Calculated properties

Formula  Space group  System  Theory  Result  expt.
Ag<sub>2</sub>Gd  I4/mmm, #139  -  r²SCAN0  V/N 21.9 Å^3/atom  volume = 21.84 Å³/atom (diffraction)
SnCs<sub>2</sub>P<sub>2</sub>Se<sub>6</sub>  P2<sub>1</sub>/c, #14  on the r2SCAN+rVV10 structure  PBE0  calculated bandgap energy 3.40 eV  band gap = 2.06 eV (monoclinic)
manganese tetraboride (MnB<sub>4</sub>)  P2<sub>1</sub>/c, #14  -  HSEsol  spin moment at the Mn site 0.84 μ_B  -
farringtonite Mg3(PO4)2  P21/c  -  DFT (PBE)  a 5.122 Å; cell length b 8.347 Å; unit cell dimension c 8.957 Å; β 120.40 °  a = 5.07 Å (Weissenberg photographs, on the paper's own axes)